Simulation summary

crystal & space group & method & remark & result & expt. \\
\hline
chalcopyrite CuSe$_2$Tl & - & BEEF-vdW & - & calculated band gap 0.00 eV & - \\
rocksalt magnesium sulfide & Fm-3m, No. 225 & OFR2 & without LO-TO splitting & top optical phonon 249 cm⁻¹ & highest zone-centre phonon = 240 cm⁻¹ (infrared spectroscopy) \\
Ni$_2$OTi$_4$ & Fd-3m, No. 227 & B3LYP & - & volume 13.2 Å³ per atom & volume = 12.98 Å³/atom (diffraction) \\
antifluorite potassium selenide & - & r²SCAN & - & lattice constant a 7.682 Å & a = 7.692 Å (antifluorite) \\
AlGeNa & P4/nmm, No. 129 & vdW-DF3-opt2 & - & longitudinal speed of sound 4.61 km/s; transverse speed of sound 2.63 km/s; Debye temperature 314 K & - \\
rhombohedral BiFeO3 & R3c & PBE+U & - & volume 13.0 Å³ per atom & volume = 12.47 Å³/atom (295 K, diffraction) \\
galena (PbS) & Fm-3m & r2SCAN+rVV10 & - & TO phonon at Γ 60.9 cm⁻¹ & zone-centre TO phonon = 67 cm⁻¹ (NaCl type, 77 K) \\
spinel cobalt chromite & Fd-3m, No. 227 & r2SCAN+U & - & lattice constant a 8.351 Å & a = 8.32 Å (spinel) \\